LaIn2Ge2 in P-3m1 by r2SCAN+SOC -> formation energy from the elements -0.46 eV per atom
HfAu3NaTe4 in #215 by SCAN (remark: doubtful: it includes the strain energy of another functional's geometry) -> formation energy from the elements -0.54 eV per atom
In4ScN5 in #119 by PBEsol -> formation energy from the elements -0.33 eV per atom
Hf3Ir6Zn2Ga in Immm by LDA (remark: doubtful: it includes the strain energy of another functional's geometry) -> formation energy from the elements -0.80 eV per atom
Sn2Ca2AsP in #99 by LAK (remark: doubtful: it includes the strain energy of another functional's geometry) -> formation energy from the elements -0.73 eV per atom
FeFrF6 in #166 by PBEsol -> formation energy from the elements -2.18 eV per atom
Al5RhTi in #123 by mBEEF -> formation energy from the elements -0.63 eV per atom
Ag3Pt2Sr in #191 by BEEF-vdW -> formation energy from the elements -0.31 eV per atom
diyttrium carbide (Y2C) in #164 by LDA+SOC (remark: doubtful: it includes the strain energy of another functional's geometry) -> formation energy from the elements -0.28 eV per atom
AgGaS2 in R3m by r2SCAN+D3(BJ) -> formation energy from the elements -0.51 eV per atom [observed: AgGaS2 (I-42d): formation enthalpy -302.8 kJ/mol (298 K, EMF)]
Ga3In3PAs5 in #25 by r2SCAN -> formation energy from the elements -0.40 eV per atom
NiMnSi4 in #123 by HSE06 -> formation energy from the elements -0.02 eV per atom
hafnium tetrachloride (HfCl4) in #141 by r2SCAN -> formation energy from the elements -1.98 eV per atom [observed: HfCl4 (P2/c): formation enthalpy -991.9 kJ/mol, or -2.056 eV/atom (298 K)]
Ti2Ta3N5 in #187 by PBEsol -> formation energy from the elements -1.44 eV per atom
SrLaCuIn in F-43m by r2SCAN-L -> formation energy from the elements -0.26 eV per atom
Zn2RhCu in P4mm by TPSS -> formation energy from the elements -0.15 eV per atom
CuZnHgBS4 in I-4 by PBEsol -> formation energy from the elements -0.46 eV per atom
Ag3AuTi2 in #99 by PBEsol -> formation energy from the elements -0.13 eV per atom
NbTiGeC in #187 by MS2 -> formation energy from the elements -0.75 eV per atom
MnV3Ti2 in #166 by PET-OMat-S (machine-learned potential) -> formation energy from the elements -0.13 eV per atom
luzonite Cu3AsS4 by r2SCAN+rVV10 -> formation energy from the elements -0.34 eV per atom [observed: Cu3AsS4 (Pmn21): formation enthalpy -172.2 kJ/mol (powder, 298 K, EMF)]
Mn3MgSTe3 in #38 by LAK (remark: not the ground state; doubtful: it includes the strain energy of another functional's geometry) -> formation energy from the elements -0.81 eV per atom
Au2InCuSb2 in R3m by r2SCAN -> formation energy from the elements 0.00 eV per atom
CdK2GeS4 in #82 by AM05 -> formation energy from the elements -0.85 eV per atom